Calculated properties

[r2SCAN] monoclinic MgZn3S2Se2 (C2, #5): formation energy from the elements = -1.07 eV atom⁻¹
[PBEsol] trigonal ZrMo3Ga2C2 (P3m1, #156): atomic volume = 13.8 Å^3/atom
[r2SCAN+SOC] trigonal Nb2W2CN3 (P3m1, #156): atomic volume = 10.5 Å^3/atom
[PET-OMat-S (machine-learned potential)] tetragonal Na2AlGaS4 (I-4, #82): frequency of the lowest Γ-point optical mode (negative values denote imaginary frequencies) = 90.62 cm^-1
[HSE06] orthorhombic Mg2CdPd3Zn2 (Immm, #71): atomic volume = 15.9 Å^3/atom
[WC] tetragonal W5Mo4 (I4/mmm, #139): atomic volume = 15.7 Å^3/atom
[PBEsol] La4Ti3O12 (R-3), +1.5% biaxial strain in the (0001) plane: atomic volume = 12.3 Å^3/atom [measured: unstrained La4Ti3O12 (R-3): volume 12.33 Å³/atom (diffraction)]
[PET-OMat-S (machine-learned potential)] hexagonal Sc2InN (P63/mmc, #194) (remark: without LO-TO splitting): top zone-centre optical mode = 459 cm^-1
[PBEsol] cubic OsGe (P213, #198): frequency of the lowest Γ-point optical mode (negative values denote imaginary frequencies) = 94.70 cm^-1
[AM05] C54 TiSi2 (Fddd), -1.2% uniaxial strain along [100]: theoretical energy gap = 0.00 eV [measured: unstrained TiSi2 (face-centred orthorhombic, Fddd): band gap 0 eV (a metal, no gap)]
[MACE-MPA-0 (machine-learned potential)] hexagonal YZrNi4Ga2 (P-6m2, #187): frequency of the lowest Γ-point optical mode (negative values denote imaginary frequencies) = 88.69 cm^-1
[HSE06] rhombohedral YGaCO (R-3m, #166), in the YAlCO lattice: theoretical minimum direct band gap = 2.604 eV
[r2SCANh] tetragonal BaLi2Te2 (I4/mmm, #139): theoretical energy gap = 2.17 eV
[PBEsol] tetragonal FeNiSi2 (P4/mmm, #123): DOS near E_F (about ±0.2 eV) = 0.595 states/eV per atom, Fermi velocity averaged over the Fermi surface = 3.539 10⁵ m/s, spin polarization ratio near the Fermi energy = -7.15 %, G_Hill = 45.39 GPa, Young's modulus (Voigt–Reuss–Hill average) = 127.0 GPa, elastic stiffness constant C11 = 291.6 GPa
[GFN1-xTB (tight binding)] AlGa2PAs2 (I-4m2): frequency of the lowest Γ-point optical mode (negative values denote imaginary frequencies) = 60.89 cm^-1
[HSE06] monoclinic Cs2WO2S2 (C2/c, #15): atomic volume = 30.8 Å^3/atom
[PBEsol] cubic HfTiMoCu (F-43m, #216): elastic stiffness constant C44 = 74.82 GPa, free-carrier plasma energy averaged over all directions = 4.609 eV, product of resistivity and electron mean free path, averaged over directions = 9.715 10⁻¹⁶ Ω m², Poisson's ratio (Voigt–Reuss–Hill average) = 0.332, v_L (polycrystal) = 4.926 km/s, v_t (polycrystal) = 2.473 km/s
[TM] orthorhombic IrSi2 (Cmce, #64): formation energy from the elements = -0.57 eV atom⁻¹
[HISS] Ga2BSb3 (Imm2): atomic volume = 24.3 Å^3/atom
[PBEsol] BaSr2Ga (P4mm): elastic-constant Debye temperature T_D = 165.2 K
[rVV10] trigonal V3MoS5Se3 (P3m1, #156): frequency of the lowest Γ-point optical mode (negative values denote imaginary frequencies) = 16.90 cm^-1
[PBEsol] CdZnAlIn3O8 (R3m) (remark: doubtful): mean clamped-ion dielectric constant = 4.730, directionally averaged long-wavelength refractive index = 2.175
[PBEsol] triclinic AcAg2BSe3S (P1, #1): formation energy from the elements = -0.76 eV atom⁻¹
[r2SCAN] cubic YbPdAg4 (F-43m, #216), in the YbPdCu4 lattice: frequency of the lowest Γ-point optical mode (negative values denote imaginary frequencies) = -46.71 cm^-1
[PET-OMat-S (machine-learned potential)] monoclinic Al4N3P (Cm, #8), shear strain of +2.25% between the [010] and [100] directions: frequency of the lowest Γ-point optical mode (negative values denote imaginary frequencies) = 151.3 cm^-1
[HSE06] cubic YGaF6 (Fm-3m, #225): theoretical minimum direct band gap = 9.024 eV
[QSGW] C2H2O4 (P21/c): theoretical minimum direct band gap = 8.378 eV
[r2SCAN] tetragonal WMoSn (I4/mmm, #139), at a pressure of 4.5 GPa: DOS near E_F (about ±0.2 eV) = 0.274 states/eV per atom
[optB88-vdW] Ta3AlC2 MAX phase, uniaxial [0001] strain of +1%: DOS near E_F (about ±0.4 eV) = 0.189 states/eV per atom
[HSE06] orthorhombic PdSn2 (Pnnm, #58): formation energy from the elements = -0.42 eV atom⁻¹ [measured: PdSn2 (I41/acd): formation enthalpy -150 kJ/mol (at 300 K, by direct drop calorimetry)]
[r2SCAN] cubic Sc6SiGeC2 (Fm-3m, #225), (001) in-plane biaxial strain of -0.8%: atomic volume = 17.1 Å^3/atom
[LDA] GaAlAsSb (P3m1), at 6 GPa: atomic volume = 23.1 Å^3/atom